According to PBEsol, tungsten dinitride (Fd-3m) (uniaxial [001] strain of +4.5%) has a volume of 25.7 Å³/atom. In experiments on unstrained WN2 (R-3m), the volume is 13.18 Å³/atom (diffraction).
At the rSCAN level, SrAl2B2Se7 (R32) shows a volume of 31.2 Å³/atom.
According to PBEsol, GeBiSbS4 (I-4m2) has a volume of 23.3 Å³/atom.
According to PET-OMat-S (machine-learned potential), MnP-type iron arsenide (Pnma) (-3% isotropic strain within the (001) plane) has a volume of 12.9 Å³/atom. When unstrained FeAs (Pnma) is measured, the volume is 13.82 Å³/atom (diffraction).
At the PBEsol level, GeSiS2Se2 (C2) shows a volume of 24.6 Å³/atom.
According to rev-vdW-DF2, W2SeTe3 (P3m1) (-3% uniaxial strain along [1-100]) has a volume of 23.7 Å³/atom.
According to SevenNet-0 (machine-learned potential), Ni3GeSi2 (Pm) (uniaxial [001] strain of -1%) has a volume of 12.3 Å³/atom.
According to PET-OMAD-S (machine-learned potential), delafossite CuAlO2 (R-3m) has a volume of 9.9 Å³/atom. Experimentally, it has a volume of 10.04 Å³/atom (diffraction).
At the PET-OMat-S (machine-learned potential) level, Ag4S3 (R-3m) shows a volume of 19.1 Å³/atom.
According to PBEsol, HfZrTi2O8 (Pmm2) (7.5 GPa) has a volume of 10.0 Å³/atom.
At the PBE level, ordered CsBa1.5Sr1.5 (R3m) shows a volume of 67.0 Å³/atom.
According to PET-MAD-S 1.6 (machine-learned potential), SrCd2As2 (P-3m1) (uniaxial [1-100] strain of +3%) has a volume of 26.2 Å³/atom.
According to PW91, Mg4SeTe3 (P3m1) (-1.5% biaxial strain in the (0001) plane) has a volume of 32.4 Å³/atom.
According to PBE+D3(BJ), SnAsF (P3m1) has a volume of 21.4 Å³/atom.
According to rev-vdW-DF2, Ge2BiInS5 (P3m1) has a volume of 22.3 Å³/atom.
According to PBE, InAl5P6 (Cm) has a volume of 21.7 Å³/atom.
At the SevenNet-l3i5 (machine-learned potential) level, BaSnTi2O6 (Amm2) shows a volume of 13.5 Å³/atom.
At the PBEsol level, FeNiB2 (Amm2) (+1% uniaxial strain along [010]) shows a volume of 7.8 Å³/atom.
According to PBE+D3, tin disulfide (P6_3/mmc) has a volume of 22.7 Å³/atom.
At the r2SCAN level, Al4NP3 (R3m) shows a volume of 17.8 Å³/atom.
According to SevenNet-0 (machine-learned potential), Hf2ZrGeO8 (Pmm2) has a volume of 11.2 Å³/atom.
According to rev-vdW-DF2, aluminum thiophosphate (P-42c) has a volume of 24.1 Å³/atom. In the lab, AlPS4 (P222) shows a volume of 23.99 Å³/atom (diffraction).
According to PBE, bcc indium has a volume of 27.8 Å³/atom. When In (I4/mmm) is measured, the volume is 26.14 Å³/atom (diffraction).
According to MACE-MPA-0 (machine-learned potential), tungsten trioxide (P1) (-2.25% isotropic strain within the (001) plane) (remark: doubtful) has a volume of 16.2 Å³/atom. Measurements on unstrained WO3 (P21/c) find a volume of 13.22 Å³/atom (diffraction).